| compound | symmetry | system | experiment | method | remark | result |
|---|---|---|---|---|---|---|
| VCoS4 | Cmmm, #65 | - | - | MACE-MPA-0 (machine-learned potential) | without LO-TO splitting | maximum zone-center phonon frequency (no LO-TO splitting) 360 cm^-1 |
| TiSiO4 (titanium orthosilicate) | F-43m, #216 | - | - | MACE-MPA-0 (machine-learned potential) | without LO-TO splitting | maximum zone-center phonon frequency (no LO-TO splitting) 1008 cm^-1 |
| NbTi4N5 | C2/m, #12 | - | - | GFN1-xTB (tight binding) | - | atomic volume 8.6 A^3/atom |
| PtV3 | Pm-3n, #223 | on the lattice of Ti3Pt | - | DFT-PBEsol | - | magnetic moment 0.00 μB per atom |
| CdPbO2 | Pmma, #51 | - | - | PBE+D3(BJ) | - | E_form -0.95 eV per atom |
| Mg2SnGeO6 | R3 | on the lattice of Mg2TiGeO6 | - | DFT (LDA) | - | mean distance to the closest neighbouring atom 1.912 angstrom; average nearest-neighbor distance at the 6-coordinate Sn site 2.041 angstrom |
| ordered Cd0.2Zn0.8S | I-4m2, #119 | +2% biaxial strain in the (110) plane | - | DFT-PBE | - | strain component in the direction normal to (110) -2.480 % |
| anatase titania | - | +4.5% shear strain between [110] and [001] | unstrained TiO2 (anatase, I41/amd): smallest direct gap = 3.98 eV (experiment quoted from earlier work) | DFT-HSE06 | - | calculated Eg (direct) 3.912 eV |
| Ru3WO8 | Pmmm, #47 | +1% biaxial strain in the (001) plane, other dimensions held | - | DFT-r2SCAN | - | mean distance to the closest neighbouring atom 1.966 angstrom; d_min(Ru–first shell) 1.965 angstrom; longest Ru bond length in the first coordination shell 2.044 angstrom |
| Ba2SbNbTe6 | P-3m1, #164 | - | - | PET-MAD-S 1.6 (machine-learned potential) | - | atomic volume 36.3 A^3/atom |
| SnHfO4 | Cmmm, #65 | -1% biaxial strain in the (001) plane | - | GW (G0W0@PBE) | - | calculated Eg 4.05 eV |
| ordered Sn0.25Si0.75C | P-43m, #215 | +1% biaxial strain in the (111) plane | - | GFN1-xTB (tight binding) | doubtful | hole effective mass mh* harmonically averaged over directions 1.103 m0 |
| Sn2VS6 | - | 2D sheet | - | DFT (LDA) | - | electron work function 6.11 eV |
| Ti2ZrHfN4 | Cm, #8 | -1.5% uniaxial strain along [010] | - | DFT-r2SCAN | - | electronic DOS in a window of about ±0.2 eV centered on the Fermi energy 0.377 states/eV per atom |
| Sn2AlCuP4 | I-4, #82 | - | - | PET-MAD-S 1.6 (machine-learned potential) | - | E_form -0.27 eV per atom |
| WVO5 | Pmn21, #31 | spins ferromagnetic | - | DFT-PBEsol | - | magnetic moment 0.12 μB per atom |
| GeAs2S2Te2 | I-4m2 | - | - | DFT (LDA) | - | electronic DOS in a window of about ±0.2 eV centered on the Fermi energy 0.557 states/eV per atom |
| GeSi2C2Sn | P3m1, #156 | +1.6% uniaxial strain along [11-20] | - | DFT-PBEsol | - | electronic DOS in a window of about ±0.4 eV centered on the Fermi energy 0.131 states/eV per atom; strain energy 1.740 meV/atom; longitudinal stress in uniaxial tension (+) or compression (−) 2.462 GPa |
| delta-titanium mononitride | - | - | volume = 9.51 Å³/atom (diffraction) | DFT-PBE | - | atomic volume 9.6 A^3/atom |
| Cd2PCl | P3m1, #156 | - | - | PET-OMat-S (machine-learned potential) | - | atomic volume 29.5 A^3/atom |
| InGaTe2 | I222 | - | - | PBE0 | doubtful: the step to a band edge, which was taken from another method's bands, may not hold here | calculated Eg 1.19 eV |
| AlGaN2 | P3m1 | -3% biaxial strain in the (11-20) plane | - | HSE06@PBE | - | calculated Eg (direct) 4.458 eV |
| AlGaInP3 | P3m1, #156 | -2% biaxial strain in the (0001) plane | - | DFT-PBE | - | hole effective mass mh* harmonically averaged over directions 0.270 m0 |
| α-tungstic oxide | P4/nmm, #129 | +1.6% biaxial strain in the (001) plane | - | PET-MAD-S 1.6 (machine-learned potential) | - | minimum optical phonon frequency ω_min at the Γ point (imaginary modes negative) -213.6 cm^-1 |
| MgCdSiGeO6 | R3 | - | - | HSE06@PBE | - | calculated Eg (direct) 4.495 eV |
| V3TiO6 | R3, #146 | - | - | DFT-r2SCAN | - | magnetic moment 0.15 μB per atom |
| GaSc3O6 | R3, #146 | on the lattice of In3GaO6 | - | DFT-PBEsol | - | mean distance to the closest neighbouring atom 2.054 angstrom; average nearest-neighbor distance at the 6-coordinate Sc site 2.161 angstrom |
| InAlSc2N4 | Pmm2, #25 | -2.4% biaxial strain in the (001) plane | - | mBJ | - | calculated Eg 1.97 eV |
| ordered In0.5Al0.5N | P3m1, #156 | on the lattice of GaAlN2 | In0.5Al0.5N (alloy, wurtzite, P63mc): optical gap = 2.56 eV (film, sputtered on sapphire, degenerate n-type 10^20-10^21 cm-3, Burstein-Moss shifted) | HSE06@PBE | - | calculated Eg (direct) 2.777 eV |
| Ga6PAs4Sb | R3 | - | - | PET-OMAD-S (machine-learned potential) | without LO-TO splitting | maximum zone-center phonon frequency (no LO-TO splitting) 339 cm^-1 |
| simple cubic germanium | - | - | - | DFT (LDA) | - | electronic DOS in a window of about ±0.4 eV centered on the Fermi energy 0.455 states/eV per atom; max. Γ phonon freq. (computed cell) 150.0 cm^-1 |
| ordered In0.75Ga0.25Se | P3m1, #156 | -1% biaxial strain in the (0001) plane | - | r²SCAN+D4 | - | calculated Eg (direct) 0.910 eV |